First-principles data

In experiments on SiS2 (orthorhombic, Ibam), the density is 2.02 g/cm³. With rev-vdW-DF2, we obtain for CdI2-type silicon disulfide (space group No. 164) a density of 2.80 g/cm³ and an energy above competing phases of 59 meV/atom.

With r²SCAN, we obtain for ScAuIn (space group P-62m) a mean energy of a set of vacancies of 1.07 eV.

Calculations on Ag16Cd7MoSi8O32 (space group No. 1) with r²SCAN yield a shear modulus of 13 GPa and a Young's modulus of 38 GPa.

With r²SCAN+rVV10, we obtain for the (100) surface of HgCd2SeS2 (space group Imm2) a surface energy of 0.5 J/m².

With r²SCAN, we obtain for Sc2Mg3Tl3 (space group P4/mmm) a formation energy of -0.2 eV per atom.

With r²SCAN, we obtain for CaCu2Sn2(310) (space group No. 12) a surface energy of 0.7 J/m².

With r²SCAN, we obtain for Sr24Hf3MoO32 (space group No. 123) (remark: the magnetic order is undecided) a magnetic moment of 0.0 μB per atom.

Experimentally, PbHfO3 (perovskite, Pbam) has a band gap of 3.4 eV (optical measurement). With DD-RSH-CAM with spin-orbit coupling, we obtain for cubic perovskite lead hafnate a calculated band gap of 3.6 eV.